Computed values

crystal & space group & system & functional & remark & result & measured \\
\hline
AuTaS$_3$ & No. 63 & - & DFT-HSE06 & - & calculated E$_g$^dir 0.59 eV & - \\
TaCoGe(1 1 0) surface & No. 216 & no spin & DFT-r2SCAN & - & E$_{vac}$ − E$_{VBM}$ 4.5 eV & - \\
FeCo$_2$Zn(1 1 0) surface & No. 225 & - & DFT-r2SCAN & - & work function 4.7 eV & - \\
ZrTa$_2$SnC$_2$ & No. 166 & - & DFT-r2SCAN & - & particle elongation (Gibbs–Wulff construction) 1; Wulff shape flatness 2.54; largest {hkl} Wulff area fraction 52 %; ⟨γ⟩_Wulff 1.02 J m⁻²; E$_f$ of a 5 nm nanoparticle -0.499 eV/atom; Wulff crystal sphericity 0.74 & - \\
Cs$_8$Pb$_7$SnO$_{12}$ & No. 6 & - & DD-RSH-CAM & - & calculated E$_g$ (DD-RSH-CAM) 4.27 eV & - \\
Mg$_3$ZnSc$_8$Se$_{16}$ & No. 115 & - & r2SCAN+rVV10 & - & V/N 24 Å³ per atom & - \\
Cu3AuSn & P213 & - & DFT-r2SCAN & - & enthalpy of formation 0.1 eV/atom & - \\
CuSiO3 & P4/mbm & - & r2SCAN+U+rVV10 & - & magnetization M 0.0 Bohr magnetons per atom & - \\
Zn$_2$BeO$_3$ & No. 44 & - & DFT-HSE06 & - & calculated band-gap energy 3.6 eV & - \\
HfZrGe$_2$O$_8$ & No. 82 & - & DFT-PBEsol & - & mass per unit volume 7.26 g/cm3; decomposition energy ΔE$_d$ (compound minus competing phases) 0 meV/atom & - \\
Ba$_5$O$_4$ & No. 87 & - & DFT-r2SCAN & - & ⟨γ⟩_Wulff 0.31 J m⁻²; largest {hkl} Wulff area fraction 26 %; Wulff shape flatness 1.09; particle elongation (Gibbs–Wulff construction) 1; Wulff crystal sphericity 0.92; E$_f$ of a 5 nm nanoparticle -2.325 eV/atom & - \\
Pt$_3$Au(0001) surface & No. 160 & - & DFT-r2SCAN & - & surface formation energy 1.0 J m⁻² & - \\
Li4CuGa2AsS8 & P-42m & (001) surface & r2SCAN+rVV10 & may be polar & surface formation energy 1.4 J m⁻² & - \\
Ni$_4$Pt$_4$Si$_8$H & No. 8 & no spin & DFT-r2SCAN & - & V/N 13 Å³ per atom & - \\
GeSb2Br2 & P-3m1 & - & r2SCAN+rVV10 & - & magnetization M 0.0 Bohr magnetons per atom & - \\
LaAg$_{35}$ & No. 187 & - & DFT (LDA) & - & magnetization M 0.0 Bohr magnetons per atom & - \\
Bi$_{10}$MnTe$_7$ & No. 12 & - & DFT-HSE06 & - & calculated band-gap energy 0.0 eV & - \\
Li3Ta8Ru3Ir5Sn3Ge5 & R3m & - & DFT-r2SCAN & - & enthalpy of formation -0.5 eV/atom & - \\
MnTe2 & P-3m1 & - & r2SCAN+rVV10 & - & V/N 26 Å³ per atom & MnTe2 (Pa-3): volume 27.89 Å³/atom (diffraction) \\
ScTaGe & No. 189 & - & DFT-r2SCAN & - & compression modulus 118 GPa & - \\
CsIrPtSiAs & No. 44 & - & DFT-r2SCAN & - & mass per unit volume 8.54 g/cm3; decomposition energy ΔE$_d$ (compound minus competing phases) 133 meV/atom; cohesion energy 4.75 eV/atom; total DOS at the Fermi energy 0.27 per eV per atom & - \\
Ta$_2$As & No. 129 & - & DFT-r2SCAN & - & mass per unit volume 13.60 g/cm3; decomposition energy ΔE$_d$ (compound minus competing phases) 75 meV/atom; cohesion energy 6.67 eV/atom; total DOS at the Fermi energy 0.45 per eV per atom & - \\
MgAl$_2$Te$_4$ & No. 186 & - & DFT-HSE06 & - & calculated E$_g$^dir 1.38 eV & - \\
YIr$_3$ & No. 57 & - & DFT-r2SCAN & - & magnetization M 0.0 Bohr magnetons per atom & - \\
Ir8ZnAl7 & Pm-3m & - & DFT-r2SCAN & - & compression modulus 252 GPa & - \\
Li$_2$ZrO$_3$ & No. 70 & - & PBE0 & - & calculated E$_g$^dir 6.72 eV; bandgap calculated with spin–orbit coupling (SOC) 6.72 eV; mass per unit volume 4.06 g/cm3; decomposition energy ΔE$_d$ (compound minus competing phases) 41 meV/atom & Li2ZrO3 (C2/c): smallest direct gap 5.5 eV (powder, UV-vis diffuse reflectance), density 4.15 g/cm³ \\
Li3BaCaPN4 & P21 & - & DFT-r2SCAN & - & ε(0) 15 & - \\
Sn(SeO$_3$)$_2$ & No. 205 & - & r2SCAN+rVV10 & - & shear elastic modulus 27 GPa; Young's modulus of elasticity 68 GPa & - \\
stannite Cu$_2$CdSiTe$_4$ & No. 121 & - & DD-r2SCANH with spin-orbit coupling & - & E$_g$^dir − E$_g$ (DD-r2SCANH) 0.04 eV & - \\
CuMg$_4$O$_5$ & No. 2 & - & r2SCAN+U & - & calculated band-gap energy 1.9 eV & - \\
AlSiTe & R-3m & temperature: 300, carriers: electrons, doping: 19 & phonons at Γ and the response to a field (r2SCAN+D4) & - & static dielectric constant ε$_s$ (AMSET input) 9.2; ħω_po 38 meV & - \\
RbKTi4W10Bi2 & P4/nmm & - & r2SCAN+rVV10 & the magnetic order is undecided & largest local moment 1.52 Bohr magnetons; magnetic polarization J 0.06 T; absolute DOS spin polarization at E$_F$ 6 %; ferromagnetic stabilization energy relative to the lowest competing magnetic order 0.0 meV per magnetic atom & - \\